First-principles data

When the (10-10) surface of AuAg in R-3m (4.2 Å film) is calculated with PBE, the average DOS within approximately ±0.2 eV of the Fermi level is 0.308 states/eV per atom.
We ran PBEsol on the (0001) surface of Mo3Sn in P63/mmc (7.0 Å film) and found that its average DOS within approximately ±0.2 eV of the Fermi level is 0.634 states/eV per atom.
When the (11-20) surface plane of C1 Nb1 Ta1 in P3m1 (4.7 Å thick layer) is calculated with PBEsol, the average DOS within approximately ±0.2 eV of the Fermi level is 0.821 states/eV per atom.
When the (100) surface of TiVGeSi3 in C2 (4.1 Å film) is calculated with PBE, the average DOS within approximately ±0.2 eV of the Fermi level is 0.502 states/eV per atom.
When the (110) surface of Nb in Im-3m (9.4 Å film) is calculated with PBEsol, the average DOS within approximately ±0.2 eV of the Fermi level is 1.354 states/eV per atom.
When the (110) surface of beta-LiAl in Fd-3m (8.9 Å film) is calculated with PBEsol, the average DOS within approximately ±0.2 eV of the Fermi level is 0.308 states/eV per atom.
When a (110)-cut slab of iron rhodium (FeRh) (about 10 Å thick, with zirconium in place of the outermost iron) is calculated with PBE, the average DOS within approximately ±0.2 eV of the Fermi level is 1.014 states/eV per atom, the spin polarization around the Fermi energy is -40.32 % and the maximum atom-resolved spin moment is 3.110 Bohr magnetons.
When the (111) surface plane of Ga1 Ni3 in Pm-3m (6.1 Å thick layer) is calculated with PBE, the average DOS within approximately ±0.2 eV of the Fermi level is 0.997 states/eV per atom, the spin polarization around the Fermi energy is -53.31 % and the maximum atom-resolved spin moment is 0.353 Bohr magnetons.
When CuO in P42/mmc is calculated with PBE+D3(BJ), the average DOS within approximately ±0.2 eV of the Fermi level is 0.547 states/eV per atom and the mean Fermi velocity ⟨v_F⟩ is 3.008 10⁵ m/s.
We ran LDA on the (010) surface of InSb in Pmmn (14.6 Å film) and found that its average DOS within approximately ±0.2 eV of the Fermi level is 0.468 states/eV per atom.
We ran rVV10 on the (001) surface plane of Ge1 Sn1 in Pmma (H-passivated thin film, t = 18.8 Å) (remark: doubtful) and found that its average DOS within approximately ±0.2 eV of the Fermi level is 0.077 states/eV per atom.
We ran PBEsol on the (001) surface plane of molybdenum (Mo) (6.3 Å thick layer) and found that its average DOS within approximately ±0.2 eV of the Fermi level is 1.297 states/eV per atom.
We ran PBE on the (010) surface plane of Ge2 Ni1 Pt1 in Pmc21 (18.2 Å thick layer) and found that its average DOS within approximately ±0.2 eV of the Fermi level is 0.478 states/eV per atom.
When a (100)-cut slab of Ge1 Ni2 Si1 (about 9 Å thick, with vanadium in place of the outermost germanium) is calculated with PBEsol, the average DOS within approximately ±0.2 eV of the Fermi level is 0.706 states/eV per atom, the spin polarization around the Fermi energy is 44.47 % and the maximum atom-resolved spin moment is 1.505 Bohr magnetons.
We ran r2SCAN on lutetium nickel borocarbide (LuNi2B2C) in I4/mmm and found that its average DOS within approximately ±0.2 eV of the Fermi level is 0.467 states/eV per atom.
We ran PBE on the (100) surface plane of Si2 Ta1 Ti1 in Cmmm (8.9 Å thick layer) (remark: doubtful) and found that its average DOS within approximately ±0.2 eV of the Fermi level is 0.766 states/eV per atom.
When the (001) surface of β-FeB in Pnma (6.0 Å film) is calculated with BLYP, the average DOS within approximately ±0.2 eV of the Fermi level is 0.631 states/eV per atom, the spin polarization around the Fermi energy is -35.98 % and the maximum atom-resolved spin moment is 2.109 Bohr magnetons.
We ran LDA on L12 Fe3Ge and found that its average DOS within approximately ±0.2 eV of the Fermi level is 0.791 states/eV per atom, its spin polarization around the Fermi energy is -53.44 % and its maximum atom-resolved spin moment is 2.245 Bohr magnetons. As measured, Fe3Ge (Pm-3m) has an ordered moment of 2.2 μB (for Fe, by magnetisation measurements).
When a (11-20) film of TaN (about 9 Å thick, with W for the outermost Ta) is calculated with PBE, the average DOS within approximately ±0.2 eV of the Fermi level is 0.477 states/eV per atom.
When a (100)-cut slab of Si2 Ti1 Zr1 (~10 Å thick, indexed on the ordered crystal's axes, outermost Zr replaced by Nb) is calculated with PBEsol, the average DOS within approximately ±0.2 eV of the Fermi level is 0.539 states/eV per atom.
We ran r2SCAN+D3(BJ) on a sheet of α-AgF2 in Pbca (2 layers) and found that its average DOS within approximately ±0.2 eV of the Fermi level is 0.604 states/eV per atom.
When orthorhombic nickel monogermanide is calculated with WC, the average DOS within approximately ±0.2 eV of the Fermi level is 0.305 states/eV per atom.
We ran LDA on a sheet of NbWSe3S in Cm (2 layers) and found that its average DOS within approximately ±0.2 eV of the Fermi level is 0.643 states/eV per atom.
When the (001) surface plane of Al2 Ni1 in Immm (16.0 Å thick layer) is calculated with LDA, the average DOS within approximately ±0.2 eV of the Fermi level is 0.475 states/eV per atom.
We ran LDA on the (11-20) surface of AlB2-type TiB2 in P6/mmm (7.5 Å film) and found that its average DOS within approximately ±0.2 eV of the Fermi level is 0.452 states/eV per atom.
We ran PBE on a (010) film of Pt2GeSi (about 12 Å thick (on the ordered crystal's own axes), with Pb for the outermost Ge) and found that its average DOS within approximately ±0.2 eV of the Fermi level is 0.397 states/eV per atom.
When the (11-20) surface plane of N1 Ru2 in R-3m (4.1 Å thick layer) is calculated with WC, the average DOS within approximately ±0.2 eV of the Fermi level is 1.075 states/eV per atom.
When the (10-10) surface plane of α-cobalt metal in P63/mmc (12.8 Å thick layer) is calculated with PBE, the average DOS within approximately ±0.2 eV of the Fermi level is 0.894 states/eV per atom, the spin polarization around the Fermi energy is -64.43 % and the maximum atom-resolved spin moment is 1.787 Bohr magnetons.
We ran LDA on a nanosheet of Ge1 In2 Te4 in R-3m (1-layer-thick film) and found that its average DOS within approximately ±0.2 eV of the Fermi level is 0.263 states/eV per atom.
When the (10-10) surface of AgTiGe in P-62m (5.8 Å film) is calculated with PBE, the average DOS within approximately ±0.2 eV of the Fermi level is 0.942 states/eV per atom, the spin polarization around the Fermi energy is 4.77 % and the maximum atom-resolved spin moment is 0.269 Bohr magnetons.
We ran LDA on the (110) surface plane of Co1 Ge1 Ni1 Si1 in Pmm2 (4.4 Å thick layer) and found that its average DOS within approximately ±0.2 eV of the Fermi level is 0.956 states/eV per atom.
When the (010) surface plane of Ni3 Te2 in P21/m (7.6 Å thick layer) is calculated with LDA, the average DOS within approximately ±0.2 eV of the Fermi level is 1.085 states/eV per atom.